formula & space group & case & method & remark & result & measured \\
\hline
TaSb & P63/mmc & - & DFT-PBE & - & minimum optical phonon frequency ω$_{min}$ at the Γ point (imaginary modes negative) 125.5 1/cm & - \\
CrTa$_2$O$_7$ (chromium tantalum oxide) & Cm, No. 8 & - & DFT-r2SCAN & - & maximum local spin moment 2.650 μ_B & - \\
HfWMo2N4 & C2/m & +3% biaxial strain in the (001) plane, other dimensions held & DFT-PBE & - & calculated E$_{gap}$ 0.00 eV & - \\
Cs2LiInI6 & P4/mmm & at 0.5 GPa & DFT-PBEsol & - & V/N 39.7 Å^3/atom & - \\
Zr$_{11}$VO$_{24}$ (zirconium vanadium oxide) & Pmm2, No. 25 & - & DFT-PBE & - & distance from oxygen to the furthest atom in its first coordination sphere 2.648 Å & - \\
InNbS$_2$Se$_2$ & Pm, No. 6 & uniaxial strain ∥ [001]: +1.5% & rev-vdW-DF2 & - & strain energy 0.767 meV atom⁻¹; axial stress under uniaxial loading (tensile positive) 0.794 GPa & - \\
AgAl & P-6m2 & - & TPSS & - & V/N 16.4 Å^3/atom & AgAl (R-3m): volume = 17.18 Å³/atom (diffraction) \\
intermetallic Ag$_2$MnSn & Fm-3m, No. 225 & - & DFT-PBEsol & - & magnetic moment 1.04 μ_B/atom & - \\
lithia & Pn-3m, No. 224 & - & DFT-HSE06 & - & calculated E$_g$^dir 4.931 eV & - \\
LaLuF$_6$ (lanthanum lutetium fluoride) & P2/m, No. 10 & uniaxial strain ∥ [010]: +2.4% & DFT-PBE & - & V/N 16.1 Å^3/atom & - \\
intermetallic Ru$_4$Pt$_2$NiAl$_7$ & P4mm, No. 99 & P = 6 GPa & DFT-r2SCAN & - & density of electronic states g(E) within roughly 0.4 eV on either side of the Fermi level 0.404 states/eV per atom & - \\
ZnMgGa$_2$Ge$_2$ (zinc magnesium gallium germanide) & P3m1, No. 156 & in the unit cell of LiMgGa$_2$Ge$_2$ & DFT-PBE & - & density of electronic states g(E) within roughly 0.2 eV on either side of the Fermi level 0.333 states/eV per atom & - \\
Mo3ReS8 & Imm2 & -1% biaxial strain in the (010) plane & GFN1-xTB (tight binding) & - & density of electronic states g(E) within roughly 0.4 eV on either side of the Fermi level 0.247 states/eV per atom & - \\
SnYSbS$_4$ & I-4m2, No. 119 & - & PET-MAD-S 1.6 (machine-learned potential) & - & ΔE$_f$ -0.99 eV per atom & - \\
SnGe (tin germanide) & F-43m, No. 216 & - & DFT-PBEsol & - & V/N 28.5 Å^3/atom & - \\
Ga$_2$AlN$_3$ (gallium aluminum nitride) & Cmc2$_1$, No. 36 & - & DFT-PBEsol & - & harmonic mean of the directional hole effective masses 0.539 mₑ & - \\
Al2AsN & Cm & -0.5% biaxial strain in the (010) plane & DFT-PBEsol & - & density of electronic states g(E) within roughly 0.2 eV on either side of the Fermi level 0.024 states/eV per atom; strain energy 0.377 meV atom⁻¹; mean biaxial stress (tension positive) -0.805 GPa & - \\
EuNd2Zn11 & Immm & - & PBE+U & - & a 4.522 Å; unit-cell parameter b 8.931 Å; cell length c 13.39 Å & - \\
PbB$_2$GeO$_6$ & R-3, No. 148 & (0001) in-plane biaxial strain of +3% & DFT-PBEsol & - & strain energy 16.18 meV atom⁻¹; mean biaxial stress (tension positive) 8.159 GPa & - \\
Ba$_3$GeS$_4$ & Pm-3m, No. 221 & - & optB88-vdW & - & harmonic mean of the directional hole effective masses 0.568 mₑ & - \\
NiIn2 & P-3m1 & - & DFT-PBEsol & - & volumetric mass density 8.484 g/cm^3; ⟨d$_{NN}$⟩ 2.625 Å; a 3.188 Å; cell length c 6.410 Å; average distance from the Ni site to its 6 nearest neighbors 2.625 Å & - \\
AlSb & F-43m & -4.5% biaxial strain in the (001) plane & DFT (LDA) & - & harmonic mean of the directional hole effective masses 0.185 mₑ; strain energy 33.49 meV atom⁻¹; mean biaxial stress (tension positive) -4.320 GPa & unstrained AlSb (zincblende, F-43m): hole mass = 0.4 m_e (300 K) \\
intermetallic Fe$_5$Co$_4$Pt & P4/mmm, No. 123 & - & SevenNet-0 (machine-learned potential) & doubtful: it relaxed to a cell whose proportions differ from the given one's by over 8% & V/N 11.8 Å^3/atom & - \\
YSc2N3 & I4/mmm & -2.25% biaxial strain in the (110) plane, other dimensions held & AM05 & - & density of electronic states g(E) within roughly 0.2 eV on either side of the Fermi level 0.032 states/eV per atom; strain energy 20.10 meV atom⁻¹; mean biaxial stress (tension positive) -12.22 GPa & - \\